DFT results

At the r2SCANh level, HgWO4 (space group I41/a) shows an average volume per atom of 13.0 Å³/atom. In experiments on HgWO4 (C2/c), the volume is 13.47 Å³/atom (295 K, diffraction).

According to r2SCAN+rVV10, NaSbBr6 (space group R-3, #148) has an average volume per atom of 30.7 Å³/atom.